Relaxed structures from a DFT study of InSb (F-43m) with Ge on 1.56% of the Sb sites (2.3×10²⁰ cm⁻³); periodic array of neutral dopants, at the undoped r2SCAN+rVV10 lattice

They can include metastable forms, forms that only their symmetry keeps from distorting, and reference structures, such as a clean host or a free molecule. Many lattices were held, and may come from another functional.

A doped cell (1 Ge, 64 In and 63 Sb atoms), relaxed in r2SCAN on the undoped crystal's lattice:
128
Lattice="0 13.0415 13.0415 13.0415 0 13.0415 13.0415 13.0415 0" pbc="T T T"
In 3.248 3.251 0.013
In 6.522 6.519 0.002
In 9.79 9.794 0.013
In 13.045 13.038 0.023
Sb 4.888 4.89 1.631
Sb 8.151 8.154 1.631
Sb 1.603 1.652 1.658
Sb 11.389 11.439 1.658
In 6.514 3.256 3.264
In 3.248 6.508 3.269
In 9.785 6.527 3.264
In 6.533 9.794 3.269
In 13.045 9.805 3.257
In 16.278 13.038 3.257
In 9.895 13.156 3.375
In 12.927 16.188 3.375
Sb 4.876 1.63 4.891
Sb 1.603 4.863 4.868
Sb 8.15 4.892 4.889
Sb 4.891 8.151 4.885
Sb 11.411 8.165 4.891
Sb 8.178 11.439 4.868
Sb 14.644 11.439 4.913
Ge 11.411 14.672 4.891
In 12.927 13.156 6.407
In 9.895 16.188 6.407
In 6.514 0.004 6.517
In 9.78 3.262 6.522
In 6.519 6.523 6.522
In 13.038 6.527 6.517
In 3.262 9.779 6.522
In 9.778 9.805 6.524
In 16.289 9.794 6.512
In 6.544 13.038 6.524
In 16.278 16.305 6.524
In 13.045 19.539 6.524
Sb 4.887 4.887 8.148
Sb 1.627 8.148 8.148
Sb 8.154 8.154 8.148
Sb 4.894 11.414 8.148
Sb 11.433 11.439 8.124
Sb 14.644 14.649 8.124
Sb 8.178 14.694 8.124
Sb 11.389 17.905 8.124
Sb 8.15 1.629 8.152
Sb 11.413 4.892 8.152
Sb 14.671 8.154 8.15
Sb 17.929 11.412 8.15
In 9.785 0.004 9.787
In 6.519 3.262 9.783
In 13.038 3.256 9.787
In 3.26 6.52 9.78
In 9.779 6.523 9.783
In 16.3 6.519 9.78
In 0.002 9.779 9.783
In 6.521 9.782 9.78
In 13.033 9.794 9.769
In 19.564 9.783 9.78
In 3.262 13.04 9.783
In 9.778 13.038 9.758
In 16.289 13.05 9.769
In 6.533 16.293 9.769
In 13.045 16.305 9.758
In 9.79 19.55 9.769
Sb 11.411 1.63 11.426
Sb 8.154 4.887 11.415
Sb 14.671 4.89 11.414
Sb 4.891 8.151 11.411
Sb 11.416 8.151 11.411
Sb 17.932 8.151 11.411
Sb 1.627 11.414 11.415
Sb 8.154 11.414 11.408
Sb 14.671 11.412 11.408
Sb 21.193 11.412 11.414
Sb 4.891 14.677 11.411
Sb 11.411 14.672 11.397
Sb 17.932 14.667 11.411
Sb 8.151 17.932 11.408
Sb 14.669 17.929 11.408
Sb 11.406 21.192 11.411
In 6.521 6.52 13.042
In 3.26 9.782 13.042
In 9.779 9.779 13.04
In 16.3 9.783 13.043
In 6.519 13.04 13.04
In 13.038 13.045 13.035
In 9.785 16.298 13.035
In 16.304 16.304 13.04
In 13.043 19.564 13.04
In 13.033 6.508 13.054
In 19.575 13.05 13.054
In 22.82 16.305 13.065
Sb 11.433 4.863 14.699
Sb 8.154 8.148 14.675
Sb 14.671 8.148 14.672
Sb 4.887 11.414 14.675
Sb 11.413 11.41 14.671
Sb 17.935 11.412 14.672
Sb 21.22 14.649 14.699
Sb 8.15 14.673 14.671
Sb 14.673 14.67 14.671
Sb 11.41 17.933 14.671
Sb 17.935 17.929 14.675
Sb 14.669 21.196 14.675
In 6.519 9.779 16.3
In 13.038 9.775 16.306
In 9.78 13.04 16.301
In 16.308 13.045 16.306
In 13.043 16.303 16.301
In 19.586 16.305 16.299
In 22.82 19.539 16.299
In 16.304 19.564 16.3
Sb 11.411 8.136 17.932
Sb 8.15 11.41 17.933
Sb 14.673 11.41 17.931
Sb 11.411 14.672 17.932
Sb 17.947 14.672 17.932
Sb 14.673 17.933 17.933
Sb 17.932 21.192 17.937
Sb 21.22 17.905 17.954
In 9.785 9.775 19.558
In 13.043 13.04 19.564
In 16.308 16.298 19.558
In 19.575 19.55 19.553
Sb 11.41 11.41 21.193
Sb 14.673 14.673 21.193
Sb 17.935 17.932 21.192
Sb 21.193 21.189 21.192
